| compound | symmetry | case | method | remark | result | observed |
|---|---|---|---|---|---|---|
| monoclinic ordered ZnS0.6Te0.4 | C2 | uniaxial [010] strain of +3%, laterally clamped | HLE16 | - | computed minimum direct band gap 2.353 eV | - |
| 1T-titanium disulfide | P-3m1 | +1% strain applied along the [11-20] axis | r2SCAN+D3(BJ) | doubtful: the gap is so narrow that the bands may be crossed or inverted | computed minimum direct band gap 0.560 eV | - |
| TiSi3C4 | Amm2 | -1% biaxial strain in the (001) plane | mBEEF | - | computed minimum direct band gap 2.042 eV | - |
| spinel silicon nitride | - | +1.5% strain applied along the [111] axis | GFN1-xTB (tight binding) | - | computed minimum direct band gap 4.360 eV | unstrained Si3N4 (c (cubic), Fd-3m): band gap 4.8 eV |
| orthorhombic La2Al2O2Se3S | Pmc2_1 | - | r2SCAN+D3(BJ) | - | computed minimum direct band gap 1.926 eV | - |
| Ba3Ti2O7 | I4/mmm | - | AM05 | - | computed minimum direct band gap 2.023 eV | - |
| LuSc3GaN5 | R3m | - | PBE0+SOC | - | computed minimum direct band gap 2.978 eV | - |
| orthorhombic Fr2CuAgTiS4 | C222 | -1% strain applied along the [010] axis | HSE | - | computed minimum direct band gap 3.183 eV | - |
| t-hafnium oxide | - | (110) biaxial strain, ε = -3% | B1WC | - | computed minimum direct band gap 5.925 eV | unstrained HfO2 (phase not stated): smallest direct gap 5.9 eV |
| monoclinic AgNCO | P2_1/m | - | TASK | - | computed minimum direct band gap 4.481 eV | - |
| orthorhombic Sr2HfS4 | Pbam | +1% strain applied along the [010] axis | GGA-PBEsol | - | computed minimum direct band gap 1.341 eV | - |
| orthorhombic KNa2CdH5 | Immm | - | r2SCAN+D4 | - | computed minimum direct band gap 2.389 eV | - |
| monoclinic BeIn2SnAs2P2 | C2 | at p = 3 GPa | WC | - | computed minimum direct band gap 0.646 eV | - |
| hexagonal NaCdSb | P6_3/mmc | - | HSE | - | computed minimum direct band gap 0.743 eV | - |
| orthorhombic Sc2InN3 | Immm | at p = 5 GPa | r²SCAN | - | computed minimum direct band gap 2.088 eV | - |
| RbTlBa2Br6 | R3 | - | GGA-PBEsol | - | computed minimum direct band gap 4.264 eV | - |
| Mg6TiO8 | Fm-3m | - | MS1 | - | computed minimum direct band gap 4.277 eV | - |
| Ga2S2Te | I41md | -0.75% biaxial strain in the (110) plane | r2SCAN50 | - | computed minimum direct band gap 5.547 eV | - |
| rhombohedral Sb2Se2Te | R3m | - | r2SCAN0 | doubtful: the step to a band edge, which was taken from another method's bands, may not hold here | computed minimum direct band gap 0.833 eV | - |
| tetragonal BaPbF2Br2 | P4mm | - | DD-r2SCANH | - | computed minimum direct band gap 5.293 eV | - |
| monoclinic K2YBiTe4 | P2/m | - | HSE | - | computed minimum direct band gap 2.238 eV | - |
| tetragonal ordered CuIn0.5Ga0.5Te2 | I-42m | under biaxial strain of +1.5% in the (001) plane, other dimensions fixed | r2SCAN0 | - | computed minimum direct band gap 1.456 eV | CuIn0.5Ga0.5Te2 (alloy, I-42d): band gap 1.27 eV (film, optical absorption) |
| orthorhombic Na3Ba2CaP2As | Amm2 | - | HISS | - | computed minimum direct band gap 2.140 eV | - |
| monoclinic ordered RaSr0.5Ca0.5Br4 | C2/m | uniaxial [010] strain of +3%, laterally clamped | HISS | - | computed minimum direct band gap 5.731 eV; total energy per atom referenced to zero strain 3.621 meV/atom; applied uniaxial stress (σ > 0 for tension) 1.030 GPa | - |
| monoclinic Sr2In2O5 | C2/m | - | HSE | - | computed minimum direct band gap 3.435 eV | - |
| γ-magnesium hydride | - | initial structure: Pbcn | HSE | - | computed minimum direct band gap 4.891 eV | - |
| rhombohedral RbIrS2 | R-3m | - | LDA | - | computed minimum direct band gap 1.308 eV | - |
| trigonal YAgTe2 | P3m1 | - | SCAN+rVV10 | - | computed minimum direct band gap 1.820 eV | - |
| CaGa2P2O7 | R32 | - | GGA-PBEsol | - | computed minimum direct band gap 3.496 eV | - |
| orthorhombic CsHg2InSe4 | I222 | - | RS-DDH | - | computed minimum direct band gap 2.750 eV | - |
| rhombohedral Sn2Pb3Se2Te3 | R3m | -0.8% strain applied along the [1-100] axis | PBEsol0 | - | computed minimum direct band gap 0.938 eV | - |
| Cd4Zn4S5Se3 | P3m1 | on the lattice of Mg4Zn4S5Se3 | HSE | - | computed minimum direct band gap 1.740 eV | - |